Computed values

r²SCAN run on Ti3Zn (Pm-3m) finished: bulk modulus B = 116 GPa
MACE-MPA-0 (machine-learned potential) run on MgCo5O6 (Cm) finished: bulk modulus B = 154 GPa
SevenNet-0 (machine-learned potential) run on RuV2NbO8 (Cmmm) finished: bulk modulus B = 193 GPa
PET-MAD-S 1.6 (machine-learned potential) run on B1 ZrN finished: bulk modulus B = 209 GPa [measured: bulk modulus 216 GPa (single crystal, from measured single-crystal elastic constants)]
PET-OMAD-S (machine-learned potential) run on AlWCN (P3m1) finished: bulk modulus B = 217 GPa
GGA-PBEsol run on NbSiAs (P4/nmm) finished: bulk modulus B = 167 GPa
GGA-PBE run on CaMgTi2P4 (P4/mmm) finished: bulk modulus B = 90 GPa
MACE-MPA-0 (machine-learned potential) run on Fe2MnNi (P4/mmm) finished: bulk modulus B = 158 GPa